Calculated properties

According to PBE, rhombohedral IrO6V3 [R3m] has a density of 3.475 g/cm³, an average nearest-neighbor distance ⟨dNN⟩ of 1.760 Å and a lattice parameter a of 6.063 Å.
According to PBEsol, rhombohedral SScSeTl [R3m] has a volume of 24 Å³ per atom.
At the PBE level, PbSn [F-43m] shows an incompressibility of 29 GPa.
According to r2SCAN, orthorhombic Hf2KLaO6 [Pmm2] (remark: doubtful) has a harmonic mean of the directional hole effective masses of 1.647 m_0.
According to HSEsol, trigonal O6ScY3 [P3m1] has a calculated minimum vertical band gap of 5.879 eV.
According to LDA, 2H-WSe2 [P63/mmc] (+3% shear strain between [1-100] and [0001]) has a harmonic mean of the directional hole effective masses of 0.837 m_0. Experimentally, WSe2 (single layer, P63/mmc) has a hole mass of 0.54 m_e (monolayer, film, ARPES).
According to PBEsol, NiPt [P-6m2] has a lattice parameter a of 2.685 Å, a length of lattice vector c of 4.184 Å, a density of 16.14 g/cm³ and an average nearest-neighbor distance ⟨dNN⟩ of 2.603 Å.
According to PBEsol, tetragonal Fe4Pt [I4/mmm] has an E_form of 0.0 eV per atom.
According to PBE, GdCu5 [P6/mmm] (-1% biaxial strain in the (0001) plane) has a N(EF) of 0.578 states/eV per atom and a spin polarisation near the Fermi level of 7.66 %.
According to PBE, orthorhombic AgCu5Sb2 [Amm2] has a lattice parameter a of 4.207 Å, a b of 5.718 Å, a length of lattice vector c of 10.82 Å, a density of 8.540 g/cm³, an average nearest-neighbor distance ⟨dNN⟩ of 2.615 Å and a minimum distance from Sb to its nearest neighbors of 2.723 Å.
At the rSCAN level, AgNaF2 [R-3m] (remark: doubtful: it includes the strain energy of another functional's geometry) shows an E_form of -2.0 eV per atom.
At the r2SCAN level, CdS4Y2 thiospinel (at 1 GPa) (remark: without LO-TO splitting) shows a highest Γ-point phonon frequency of 342 cm⁻¹.